Computed values

We ran PBEsol on YAl3B2N6 in Cm and found that its mean atomic volume is 10.6 Å^3/atom.
When trigonal Na3V3O8 in P-3m1, #164 is calculated with PBE+U, the mean atomic volume is 13.4 Å^3/atom.
We ran SevenNet-l3i5 (machine-learned potential) on rhombohedral Nb2CB in R-3m, #166 and found that its mean atomic volume is 11.9 Å^3/atom.
When rock-salt LiI is calculated with PW91, the mean atomic volume is 27.2 Å^3/atom. Experimentally, LiI (Fm-3m) has a volume of 27.00 Å³/atom (diffraction).
We ran CHGNet 0.3.0 (machine-learned potential) on trigonal ordered Mg0.5Zn0.5Te in P3m1, #156 and found that its mean atomic volume is 31.9 Å^3/atom.
When Ge-III is calculated with GFN1-xTB (tight binding), the mean atomic volume is 22.4 Å^3/atom. Measurements on it find a volume of 20.45 Å³/atom (diffraction).
When tetragonal PbSiGe2 in P-4m2, #115 (uniaxial strain ε = +1.2% along [100]) is calculated with LDA, the mean atomic volume is 24.6 Å^3/atom.
We ran PBE+D3(BJ) on 2H delafossite CuInO2 (+3.6% (0001) biaxial strain) and found that its mean atomic volume is 14.9 Å^3/atom. In the lab, unstrained CuInO2 (R-3m) shows a volume of 13.60 Å³/atom (diffraction).
When trigonal ordered Mg0.125Cd0.25Zn0.625O in P3m1, #156 is calculated with PBEsol, the mean atomic volume is 12.8 Å^3/atom.
When rhombohedral Sc2AlN3 in R3, #146 is calculated with rVV10, the mean atomic volume is 12.8 Å^3/atom.
When tetragonal EuIn2Si2 in P4mm, #99 (uniaxial strain ε = +2.4% along [001]) is calculated with PBEsol, the mean atomic volume is 27.7 Å^3/atom.
When monoclinic Li2CoGeO4 in P2/m, #10 is calculated with rigid-ion Morse (force field), the mean atomic volume is 9.0 Å^3/atom.